DFT results

optB88-vdW gives SnGe7 [Amm2, orthorhombic] (uniaxial strain ∥ [100]: +1%) an average volume per atom of 26.2 Å^3/atom.
LDA predicts that SrPbSnTiO6 [I-4, tetragonal] has an average volume per atom of 12.2 Å^3/atom.
PET-MAD-S 1.6 (machine-learned potential) predicts that Pb3CdSe4 [C2/m, monoclinic] (biaxial ε∥ = +1.5%, (100) plane) has an average volume per atom of 28.2 Å^3/atom.
r2SCAN gives Cr2WHfN4 [P3m1, trigonal] (remark: doubtful) an average volume per atom of 9.5 Å^3/atom.
PET-MAD-S 1.6+D3(BJ) (machine-learned potential) gives LuNaO2 [R-3m, rhombohedral] (at p = 1.5 GPa) an average volume per atom of 15.6 Å^3/atom.
PBEsol predicts that cubic perovskite PbSnO3 [Pm-3m, cubic] (uniaxial strain ∥ [001]: -2%) has an average volume per atom of 13.4 Å^3/atom. Measurements on unstrained PbSnO3 (Fd-3m) find a volume of 15.39 Å³/atom (diffraction).
LDA gives ZrWSi2 [Pmmm] (at 3 GPa) an average volume per atom of 15.2 Å^3/atom.
PBE gives WMoO6 [Amm2, orthorhombic] (uniaxial strain ∥ [010]: -1.5%) an average volume per atom of 14.4 Å^3/atom.
PET-OMat-S (machine-learned potential) predicts that Ge7C [Cm, monoclinic] has an average volume per atom of 20.5 Å^3/atom.
PET-OMat-S (machine-learned potential) predicts that Ba2SnTiO6 [Amm2] (+3% uniaxial strain along [010]) has an average volume per atom of 14.5 Å^3/atom.
PET-OMAD-S (machine-learned potential) gives Sn2SiGeO8 [Pmmm] (+1% biaxial strain in the (001) plane) an average volume per atom of 10.7 Å^3/atom.
MACE-MPA-0 (machine-learned potential) predicts that La3NbO7 [Cmcm, orthorhombic] has an average volume per atom of 15.2 Å^3/atom. In experiments on it, the volume is 15.01 Å³/atom (diffraction).
PET-OMat-S (machine-learned potential) predicts that Al3PSb2 [P3m1, trigonal] has an average volume per atom of 26.9 Å^3/atom.
PBE predicts that BaSrTi2O6 [P4mm] has an average volume per atom of 12.9 Å^3/atom.
rev-vdW-DF2 gives GaBNP [P3m1, trigonal] an average volume per atom of 13.0 Å^3/atom.
PET-OMat-S (machine-learned potential) gives La2RuAlO6 [P4/mmm, tetragonal] an average volume per atom of 11.8 Å^3/atom.
PBEsol gives Ge11Sn3 [Cm, monoclinic] an average volume per atom of 25.2 Å^3/atom.
PBE gives SiC [P-6m2, hexagonal] an average volume per atom of 9.1 Å^3/atom. Measurements on SiC (R3m) find a volume of 10.36 Å³/atom (diffraction).
SevenNet-l3i5 (machine-learned potential) predicts that FeCo2 [R3m] (-1.5% biaxial strain in the (10-10) plane) has an average volume per atom of 11.7 Å^3/atom.
PET-OMat-S (machine-learned potential) gives AlCu [P63/mmc, hexagonal] an average volume per atom of 15.5 Å^3/atom. When AlCu (C2/m) is measured, the volume is 14.03 Å³/atom (diffraction).
LDA predicts that In2GaTe4 [P3m1, trigonal] has an average volume per atom of 32.0 Å^3/atom.
r2SCAN predicts that ZrRuSiN [R3m] has an average volume per atom of 14.4 Å^3/atom.
rev-vdW-DF2 predicts that Sn4C3Ge [P3m1] has an average volume per atom of 19.0 Å^3/atom.
PET-MAD-S 1.6+D3(BJ) (machine-learned potential) predicts that t-Se (biaxial ε∥ = -0.8%, (0001) plane) (remark: doubtful: it relaxed to a cell whose proportions differ from the given one's by over 8%) has an average volume per atom of 27.2 Å^3/atom. In the lab, unstrained Se (P3121) shows a volume of 27.26 Å³/atom (diffraction).
PET-OMAD-S (machine-learned potential) predicts that WO3 [Pm-3m] has an average volume per atom of 13.8 Å^3/atom. In the lab, WO3 (P21/c) shows a volume of 13.24 Å³/atom (diffraction).
PBEsol predicts that cementite-type Co3C (uniaxial strain ∥ [100]: -2.4%) has an average volume per atom of 8.7 Å^3/atom.
PBE gives Pd6GeBi [R-3m, rhombohedral] (biaxial ε∥ = +1.5%, (0001) plane) an average volume per atom of 16.9 Å^3/atom.
PET-OMAD-S (machine-learned potential) predicts that NiSe [P63mc, hexagonal] has an average volume per atom of 17.9 Å^3/atom. In experiments on NiSe (P63/mmc), the volume is 15.55 Å³/atom (diffraction).
PBE gives Al2O2Se [I4/mmm, tetragonal] an average volume per atom of 12.6 Å^3/atom.
r2SCAN predicts that TiWNbC2 [R3m] has an average volume per atom of 12.1 Å^3/atom.
PBE gives CuAlTe2 [R-3m, rhombohedral] an average volume per atom of 22.7 Å^3/atom.
SevenNet-0 (machine-learned potential) predicts that Ga3PSb2 [I-4m2, tetragonal] has an average volume per atom of 26.4 Å^3/atom.